Calculated properties

- BeSO4 (F-43m): PBE+D3(BJ) V/N 14.8 Å³ per atom; vs expt.: BeSO4 (I-4): volume = 11.59 Å³/atom (diffraction)
- BaO (P4/nmm, No. 129): LDA calculated minimum direct band gap 3.457 eV; vs expt.: BaO (NaCl type, Fm-3m): smallest direct gap = 3.98 eV (single crystal, 2 K, direct gap at X point)
- rutile MnF2 (P42/mnm), +1.2% biaxial strain in the (001) plane: PBEsol (remark: not the ground state) magnetic moment 1.67 μB per atom
- Li3SbTe3S (R3m): PBEsol second-order elastic constant C33 12.78 GPa, second-order elastic constant C44 5.51 GPa
- Pt5NiGe2Si2 (Cm), -2% biaxial strain in the (001) plane: SevenNet-l3i5 (machine-learned potential) V/N 15.2 Å³ per atom
- Cs3GaO3 (C2/m, No. 12): PBEsol V/N 22.7 Å³ per atom
- GaAlNP (R3m, No. 160): PBE (remark: without LO-TO splitting) top zone-centre optical mode 653 cm⁻¹
- AlN (P6_3/mmc, No. 194), NiAs-type starting geometry: PBEsol bulk elastic modulus 240 GPa; vs expt.: AlN (wurtzite, P63mc): bulk modulus = 210 GPa (300 K, adiabatic, derived from single-crystal stiffnesses)
- TaWMo2 (P2/m, No. 10), biaxial ε_∥ = -1%, (001) plane: r²SCAN DOS near E_F (about ±0.2 eV) 0.387 states/eV per atom, mean Fermi speed 7.706 10⁵ m/s
- Mg6ZnSn (P4/mmm, No. 123): PBE mass per unit volume 3.174 g/cm^3, average nearest-neighbor distance 3.076 Å, unit-cell parameter a 4.422 Å, length of lattice vector c 8.828 Å, average distance from the Zn site to its 12 nearest neighbors 3.081 Å
- Mo2S2SeTe (P3m1, No. 156), biaxial ε_∥ = +2.4%, (0001) plane: LDA calculated VBM–CBM gap 0.00 eV
- TiSiN2O (Cc), -1.2% biaxial strain in the (001) plane: MACE-MPA-0+D3(BJ) (machine-learned potential) (remark: doubtful: it relaxed to a cell whose proportions differ from the given one's by over 8%) E(ε) − E(0) 2.811 meV/atom, ⟨σ_∥⟩ (tension positive) -2.733 GPa
- AlB5N6 (Cm, No. 8), (100) in-plane biaxial strain of -3.6%, no out-of-plane cell relaxation: LDA calculated minimum direct band gap 5.608 eV
- Li4In2PbSn (R-3m, No. 166): SevenNet-l3i5 (machine-learned potential) wavenumber of the lowest-lying optical phonon at the Brillouin zone centre (negative if imaginary) 33.36 cm⁻¹
- PdPtSi2 (Pmc2_1, No. 26), in the unit cell of PdNiSi2: PBE DOS near E_F (about ±0.2 eV) 0.230 states/eV per atom
- HfZr2TiO8 (Cmm2, No. 35), biaxial ε_∥ = +0.8%, (001) plane: PBEsol calculated minimum direct band gap 2.565 eV